formula & symmetry & experiment & theory & theoretical energy gap [eV] \\
\hline
BF12SOClC2 & P1 & - & HSE & 6.04 \\
Mg2CaAsP & P3m1 & - & DD-RSH-CAM with spin-orbit coupling & 2.20 \\
HfMg4N4 & P-1 & - & HSE & 2.34 \\
Ga2ZnSiN4 & I-4 & - & HSE & 3.73 \\
LiGe2Br5 & Cm & - & DD-RSH-CAM with spin-orbit coupling & 3.49 \\
Ga3In3Tl2Te14 & I-4 & - & HSE & 1.32 \\
Be9CuMn4LuAs10 & Cm & - & HSE & 0.69 \\
WTiBaO6 & Pmc2_1 & - & HSE & 3.15 \\
Pb3O2Br2 & Pnma & - & an optimally tuned hybrid with spin-orbit coupling & 3.78 \\
Al2Bi5O12 & C2/m & - & r²SCAN & 0.00 \\
GaZn4Ag3 & P-6m2 & - & r²SCAN & 0.00 \\
Be5Se4S & I-4 & - & r²SCAN+rVV10 & 3.10 \\
Sn2TeSe & R3m & - & HSE & 0.22 \\
schafarzikite-type MgSb2O4 & - & - & HSE & 3.34 \\
Ag2Ga2Te3Se & C2 & - & DD-r²SCANH with spin-orbit coupling & 1.19 \\
Zn2ZrMo4N8 & P2/c & - & r²SCAN & 0.53 \\
Li3Mn3Sn2 & Pn-3m & - & r²SCAN & 0.00 \\
PtPd2K3Cs3C6 & Cm & - & HSE & 2.24 \\
CaMgB4 & P6/mmm & - & r²SCAN & 0.00 \\
SrZrSe3 & Pnma & - & HSE & 0.75 \\
Ti2PoO6 & C2 & - & HSE & 3.20 \\
Li3BiTe & I4/mmm & - & r²SCAN+rVV10 & 0.00 \\
WTiZnO6 & P2_1 & - & r²SCAN & 3.65 \\
MgBe3Se4 & P-43m & - & DD-RSH-CAM with spin-orbit coupling & 4.02 \\
AlCdAsSe & R3m & - & HSE & 1.94 \\
BeK2Si4 & F-43m & - & r²SCAN & 1.85 \\
Mg2Ca9Si2Te7 & I4/mmm & - & HSE & 0.46 \\
TlF & P-3m1 & - & HSE & 3.95 \\
AlZnON & R3m & - & DD-r²SCANH with spin-orbit coupling & 4.64 \\
C8H8Br & C222 & - & r²SCAN+rVV10 & 0.00 \\
KBiS2 & R-3m & optical gap 1.55 eV (at room temperature, by diffuse reflectance, on a powder) & HSE & 2.14 \\
Al4OsRu & F222 & - & HSE & 0.89 \\